Simulation summary

- chalcostibite copper antimony disulfide in Pnma: r2SCAN+D4 average volume per atom 20.6 Å3/atom; vs measured: volume = 20.69 Å³/atom (diffraction)
- GeTeSe in P-4: r2SCAN+rVV10 average volume per atom 30.3 Å3/atom
- Li4Ca3Ge2N6 in C2/m: r2SCAN+rVV10 average volume per atom 11.6 Å3/atom
- Cr2B9P13 in Amm2: r2SCAN average volume per atom 12.4 Å3/atom
- CuZnScS3 in R3m: r2SCAN average volume per atom 18.6 Å3/atom
- O3-sodium ferrite: r2SCAN+U average volume per atom 10.6 Å3/atom; vs measured: NaFeO2 (Pna21): volume = 13.60 Å³/atom (diffraction)
- Mg2CdB30C6N24 in P-3: r2SCAN average volume per atom 9.5 Å3/atom
- Sr2Rh4B in I4/mmm: r2SCAN average volume per atom 19.6 Å3/atom
- HeLa8N8 in F-43m: r2SCAN average volume per atom 17.9 Å3/atom
- Ti4GeN2 in Cmcm: r2SCAN average volume per atom 12.3 Å3/atom
- Nb5Ge3 in I4/mcm: r2SCAN average volume per atom 16.8 Å3/atom
- Pt11Ge6 in Amm2: PBEsol average volume per atom 15.8 Å3/atom